Formula	Space group	Theory	Volume [Å³ per atom]	lab value
beta-Si3N4	P6_3/m, No. 176	GFN1-xTB (tight binding)	11	volume = 10.39 Å³/atom (200 K, diffraction)